First-principles data

monoclinic Li2PbGeS3Se (space group Cm) by DFT-PBEsol → atomic volume 21.0 A^3/atom
monoclinic Pd3Au2Sn (space group P2/m) by r2SCAN+SOC → density of states N(E) averaged over approximately EF ± 0.4 eV 0.311 states/eV per atom
trigonal Mg6IrPd2 (space group P-3m1) by AM05 → density of states N(E) averaged over approximately EF ± 0.2 eV 0.370 states/eV per atom
monoclinic La2Al2SeS3 (space group Pm) by DFT-HSE06 → ω_max(Γ) of the simulation cell 398.6 1/cm
Re2Al (space group I4/mmm) by BLYP (remark: doubtful) → avg. Fermi velocity vF 4.515 10⁵ m/s
monoclinic FrCs2I3Cl6 (space group C2/m) by DFT-HSE06 → calculated band gap 3.34 eV
tetragonal HfTiGa2 (space group P4/mmm) by r2SCAN-L → calculated band gap 0.00 eV
rhombohedral Li2TlAsBr6 (space group R-3) by evGW0@PBEsol → calculated minimum vertical band gap 3.957 eV
Ta4W (space group R-3m) by rMS-RPBEl → calculated band gap 0.00 eV
cubic HfPtSi (space group F-43m) by DFT-PBEsol → atomic volume 18.3 A^3/atom; vs experiment: HfPtSi (Pnma): volume = 15.91 Å³/atom (diffraction)
trigonal AuPbAs (space group P3m1), using the AuSbAs cell parameters by rMS-RPBEl → density of states N(E) averaged over approximately EF ± 0.2 eV 0.451 states/eV per atom
rhombohedral TaMo2N3 (space group R32) by DFT-PBEsol → formation energy from the elements -0.78 eV atom⁻¹